Computed values

r2SCAN gives a (210) slab of WSi in #198 a surface formation energy of 2.57 J/m2. r2SCAN predicts that delta-AuSn has a rigidity modulus of 24 GPa and a modulus of elasticity of 65 GPa. As measured, it has a Young's modulus of 87 GPa (nanoindentation). r2SCAN predicts that NaCuO in I4/mmm has an enthalpy of formation of -1.10 eV/atom. r2SCAN predicts that ZrCu5B2 in Immm has a net spin moment of 0.00 μ_B/atom. r2SCAN predicts that the (221) surface of Nb3Ir5 in Cmmm has an electron work function of 4.83 eV. r2SCAN predicts that CaHf(BO3)2 in R-3 has a rigidity modulus of 62 GPa and a modulus of elasticity of 159 GPa. r2SCAN predicts that Mg2IrSi in #194 has a net spin moment of 0.00 μ_B/atom. r2SCAN+rVV10 gives KBi2CuS4 in #36 a rigidity modulus of 23 GPa and a modulus of elasticity of 57 GPa.